Simulation summary

Ag<sub>2</sub>CdSiS<sub>4</sub> [I-42m, #121]
functional: HSE06
calculated least direct gap: 2.26 eV
density: 4.47 g/cm³
energy above competing phases: 14 meV/atom
lab value: Ag2CdSiS4 (Pmn21): band gap = 2.56 eV (powder, diffuse reflectance)

NaGdTi2O6 [Pmc2_1]
functional: derived from displacements and Berry phases for the dielectric response (r2SCAN+U)
mean frequency of the polar vibrations: 182 cm⁻¹

K<sub>2</sub>GeH<sub>6</sub> [Fm-3m, #225]
functional: r2SCAN+rVV10
density: 2.21 g/cm³
energy above competing phases: 77 meV/atom
cohesive energy: 2.31 eV/atom

Au<sub>2</sub>ZnAl<sub>2</sub> [P-3m1, #164]
functional: r2SCAN
density: 9.87 g/cm³
energy above competing phases: 21 meV/atom
cohesive energy: 3.46 eV/atom
states at Fermi level: 0.26 per eV per atom

WMn<sub>3</sub>B<sub>4</sub>(101) surface [Pm, #6]
functional: r2SCAN
surface energy: 2.75 J/m2

hafnium diarsenide [Pnma, #62]
functional: vdW-DF-cx
energy of formation: -0.82 eV/atom

RaCaCu<sub>2</sub>O<sub>4</sub> [P4/mmm, #123]
functional: r2SCAN+U
volume: 13.8 Å³/atom

C14 MgIr<sub>2</sub>(10-11) surface
functional: PBEsol
work function: 4.47 eV

Sr<sub>3</sub>Pd<sub>2</sub>Au<sub>9</sub> [Immm, #71]
functional: r2SCAN
energy of formation: -0.58 eV/atom

Y<sub>6</sub>Al<sub>2</sub>N [Fm-3m, #225]
functional: r2SCAN
density: 4.50 g/cm³
energy above competing phases: 76 meV/atom
cohesive energy: 4.70 eV/atom
states at Fermi level: 0.84 per eV per atom

In<sub>2</sub>SbTe(110) surface [P4/mmm, #123]
functional: r2SCAN+rVV10
surface energy: 0.42 J/m2

fingerite (Cu<sub>11</sub>V<sub>6</sub>O<sub>26</sub>)
functional: r2SCAN+U
lowest optical vibration at Γ: 54 cm⁻¹

Cu<sub>2</sub>ZnGeTeS<sub>3</sub> [Cm, #8]
functional: Boltzmann equation in r2SCAN
share of the lattice thermal conductivity that is tunnelling between modes at 300 K by the Boltzmann equation in r2SCAN: 1.76 %
ratio of the best direction's lattice thermal conductivity to the worst's at 300 K by the Boltzmann equation in r2SCAN: 1.25
lattice thermal conductivity in its worst direction at 300 K by the Boltzmann equation in r2SCAN: 5.82 W/(m K)
mean width of the phonons, as a share of their frequency, at 300 K by the Boltzmann equation in r2SCAN: 2.70 %
mean lattice thermal conductivity at 300 K by the Boltzmann equation in r2SCAN: 6.49 W/(m K)

tetragonal silicon(IV) sulfide [I-42d, #122]
functional: r2SCAN
lattice thermal conductivity in its best direction at 300 K by the Boltzmann equation in r2SCAN: 16.58 W/(m K)

K2CeMnO4 [P2/m]
functional: Boltzmann equation in r2SCAN+U
mean width of the phonons, as a share of their frequency, at 300 K by the Boltzmann equation in r2SCAN+U: 14.56 %

SrNi<sub>2</sub>Sb<sub>2</sub> [I4/mmm, #139]
functional: r2SCAN
volume: 21.3 Å³/atom

KC<sub>2</sub>O<sub>2</sub>N<sub>5</sub>(112) surface [P-1, #2]
functional: r2SCAN
ionization energy: 5.95 eV

LiPa<sub>3</sub>O<sub>8</sub> [Pm-3m, #221]
functional: HSE06
net moment: 0.00 μB/atom

ZrSi2-type hafnium digermanide
functional: linear response in r2SCAN
electron-phonon coupling λ: 0.34

CdSiAsP [I212121]
functional: r2SCAN
net moment: 0.00 μB/atom

NbVB<sub>4</sub> [P6/mmm, #191]
functional: r2SCAN
net moment: 0.00 μB/atom

SrCdGa [C2/m, #12]
functional: r2SCAN
net moment: 0.00 μB/atom

RuSeS [P213]
functional: r2SCAN
density: 7.21 g/cm³
energy above competing phases: 18 meV/atom
cohesive energy: 4.51 eV/atom

Zr<sub>4</sub>BN<sub>2</sub> [Cmcm, #63]
functional: r2SCAN
net moment: 0.00 μB/atom

MgGa<sub>2</sub>SnN<sub>4</sub> [I-42m, #121], element: N, hole: whole
functional: r2SCAN, with a whole hole
first inflection of the N K edge with a whole hole: 398.0 eV
first peak of the N K edge with a whole hole: 400.5 eV
cross-section at the first peak of the N K edge with a whole hole: 1.650 Mb
tallest peak of the N K edge with a whole hole: 400.5 eV

ZnFeCrO<sub>4</sub> spinel [Imma, #74]
functional: r2SCAN+U with the gap of HSE06, with independent particles
film's extinction coefficient k at 248 nm: 0.44
film's refractive index n at 248 nm: 2.48

KCaBiCl6 [P21], temperature: 300
functional: Boltzmann equation in r2SCAN
mean width of the phonons, as a share of their frequency, at 300 K by the Boltzmann equation in r2SCAN: 9.97 %

Ca<sub>3</sub>Pd<sub>2</sub>As<sub>3</sub> [Cmcm, #63], no spin
functional: r2SCAN
energy of formation: -1.10 eV/atom

pyrochlore lutetium dititanate [Fd-3m, #227]
functional: HSE06
electronic permittivity: 4.90
lowest optical vibration at Γ: -21 cm⁻¹
highest vibration at Γ, with the longitudinal shift: 815 cm⁻¹

MgNi<sub>4</sub>O<sub>8</sub> [R-3m, #166]
functional: r2SCAN+U
shear modulus: 76 GPa
Young's modulus: 191 GPa

Ga7AlP8 [F-43m]
functional: DD-RSH-CAM with spin-orbit coupling
calculated band gap: 2.31 eV

Hg2ZnTe3 [Cc]
functional: r2SCAN+rVV10
lattice thermal conductivity in its best direction at 300 K by the Boltzmann equation in r2SCAN: 0.69 W/(m K)